Calculated properties

When unstrained SiO2 (P42/mnm) is measured, the optical gap is 8.75 eV (single crystal, 290 K, optical absorption threshold). Calculations on coesite (SiO2) [C2/c] (-1.6% biaxial strain in the (010) plane) with GW (G0W0 from r2SCAN) yield a calculated minimum vertical band gap of 9.312 eV. Calculations on C9H6FNO3Se [#2] with rVV10 yield a formation energy per atom of -0.17 eV per atom. With M06-SX, we obtain for C6H5NO2 [#2] (at 0.5 GPa) a calculated band gap of 4.83 eV. With SevenNet-l3i5 (machine-learned potential), we obtain for PbSnSTe [#160] a lowest optical phonon frequency at Γ (imaginary shown as negative) of -61.61 cm^-1. Calculations on Co3GaC [#221] with HSE06 (remark: doubtful: the average over energy may be far from the value at the Fermi level itself, and can even change the other way) yield a DOS within ~0.2 eV of E_F of 0.230 states/eV per atom. Calculations on Zn4SeSTe2 [#40] with PET-OMat-S (machine-learned potential) yield a formation energy per atom of -0.59 eV per atom. Calculations on Hf2Ti2IrCu [#123] (biaxially strained by -3.6% in the (001) plane) with LDA yield a DOS within ~0.2 eV of E_F of 0.569 states/eV per atom, a strain-induced change in total energy of 30.36 meV atom⁻¹ and an average in-plane stress (σ_xx + σ_yy)/2 (tensile > 0) of -8.327 GPa. With PBEsol+SOC, we obtain for Rh2AuGe [#225] (remark: doubtful: the cell is unstable against strain in DFT) an elastic stiffness c11 of 254.4 GPa, an elastic stiffness c12 of 199.1 GPa and an elastic stiffness c44 of -29.43 GPa.